Simulation summary

hybrid DFT (HSE06) gives zeta′-Au₅Sn (+0.75% strain applied along the [0001] axis) a volume of 18.4 Å³/atom. Experiment gives unstrained Au5Sn (R32) a volume of 17.88 Å³/atom (diffraction).